[MACE-MPA-0 (machine-learned potential)] intermetallic W2Al (I4/mmm) (remark: without LO-TO splitting): highest optical phonon frequency at Γ = 312 1/cm
[r²SCAN] Al3InN2Sb2 (Cm) (remark: without LO-TO splitting): highest optical phonon frequency at Γ = 823 1/cm
[PBEsol] intermetallic CaRhSn3 (I4mm) (remark: without LO-TO splitting): highest optical phonon frequency at Γ = 234 1/cm
[r²SCAN] GaIn5P5As (P3m1) (remark: without LO-TO splitting): highest optical phonon frequency at Γ = 361 1/cm
[PBEsol] intermetallic HfScCu (P4/nmm) (remark: without LO-TO splitting): highest optical phonon frequency at Γ = 201 1/cm
[PBEsol] B2 TlLi (remark: without LO-TO splitting): highest optical phonon frequency at Γ = 260 1/cm
[AM05] HgGeF6 (R-3) (remark: without LO-TO splitting): highest optical phonon frequency at Γ = 583 1/cm
[r²SCAN] Ru2ScGeP (I4mm), on the lattice of LaRu2GeP (remark: without LO-TO splitting): highest optical phonon frequency at Γ = 334 1/cm
[PBEsol+SOC] Fr2TlGaCl6 (francium thallium gallium chloride) (Fm-3m) (remark: without LO-TO splitting): highest optical phonon frequency at Γ = 277 1/cm
[r²SCAN] Zn2Pd2La4BC (I4/mmm), +1.2% uniaxial strain along [100] (remark: without LO-TO splitting): highest optical phonon frequency at Γ = 801 1/cm
[r²SCAN] Y3Au3Ag3Al2Ga (Imm2), +3.6% uniaxial strain along [001], other dimensions held (remark: without LO-TO splitting): highest optical phonon frequency at Γ = 199 1/cm
[HISS] CaF2-type nickel disilicide, +2.25% biaxial strain in the (110) plane (remark: without LO-TO splitting): highest optical phonon frequency at Γ = 351 1/cm
[r²SCAN] intermetallic TiNb2 (Cmmm) (remark: without LO-TO splitting): highest optical phonon frequency at Γ = 231 1/cm
[HSE06] Mg2GaBiO6 (R3) (remark: without LO-TO splitting): highest optical phonon frequency at Γ = 666 1/cm
[PBEsol] strontium dioxide (SrO2) (Cmcm) (remark: without LO-TO splitting): highest optical phonon frequency at Γ = 900 1/cm; vs experiment: SrO2 (I4/mmm): highest zone-centre phonon = 865 cm⁻¹ (powder, Raman)
[PET-OMat-S (machine-learned potential)] β-bismuth tetratitanate, +2% biaxial strain in the (001) plane, other dimensions held (remark: without LO-TO splitting): highest optical phonon frequency at Γ = 828 1/cm
[PET-MAD-S 1.6+D3(BJ) (machine-learned potential)] Mg2SiTe4 (I-42m) (remark: without LO-TO splitting): highest optical phonon frequency at Γ = 365 1/cm
[PBEsol] FeB-type hafnium monosilicide (Pnma), at 2.5 GPa (remark: without LO-TO splitting): highest optical phonon frequency at Γ = 422 1/cm
[HSE06] dhcp palladium (remark: without LO-TO splitting): highest optical phonon frequency at Γ = 222 1/cm
[MACE-MPA-0 (machine-learned potential)] Au9InSb2 (P-3m1) (remark: without LO-TO splitting): highest optical phonon frequency at Γ = 121 1/cm
[HSE06] Hf2Ti2O (P-3m1) (remark: without LO-TO splitting): highest optical phonon frequency at Γ = 459 1/cm
[PBEsol0] ThOsH6 (thorium osmium hydride) (R-3m), at 4 GPa (remark: without LO-TO splitting): highest optical phonon frequency at Γ = 2159 1/cm
[PBEsol] intermetallic LuMo5 (P4/mmm), +1% uniaxial strain along [100], other dimensions held (remark: without LO-TO splitting): highest optical phonon frequency at Γ = 260 1/cm
[SevenNet-l3i5 (machine-learned potential)] intermetallic SrPtZn (P6_3/mmc) (remark: without LO-TO splitting): highest optical phonon frequency at Γ = 164 1/cm
[HSE12] intermetallic ScPdGa (P-6m2) (remark: without LO-TO splitting): highest optical phonon frequency at Γ = 231 1/cm
[PBEsol] 15R-SiC (R3m), at 5 GPa (remark: without LO-TO splitting): highest optical phonon frequency at Γ = 945 1/cm; vs experiment: SiC (15R, R3m) at ambient pressure: highest zone-centre phonon = 965 cm⁻¹ (Raman)
[r²SCAN] Mg4STe3 (Cm), +1% biaxial strain in the (001) plane (remark: without LO-TO splitting): highest optical phonon frequency at Γ = 320 1/cm
[PBEsol] B4N3P (Cm) (remark: without LO-TO splitting): highest optical phonon frequency at Γ = 1056 1/cm
[PET-MAD-S 1.6+D3(BJ) (machine-learned potential)] AgSbS (C2/m), at 1.5 GPa (remark: without LO-TO splitting): highest optical phonon frequency at Γ = 284 1/cm
[HSEsol] LuAl2N3 (lutetium aluminum nitride) (Imm2) (remark: without LO-TO splitting): highest optical phonon frequency at Γ = 716 1/cm
[r²SCAN] 4H-zinc monosulfide (P6_3mc), +2% uniaxial strain along [11-20] (remark: without LO-TO splitting): highest optical phonon frequency at Γ = 338 1/cm; vs experiment: unstrained ZnS (F-43m): highest zone-centre phonon = 277.5 cm⁻¹ (16 K, Raman scattering)
[PBEsol] intermetallic BaAuIn3 (I4mm) (remark: without LO-TO splitting): highest optical phonon frequency at Γ = 152 1/cm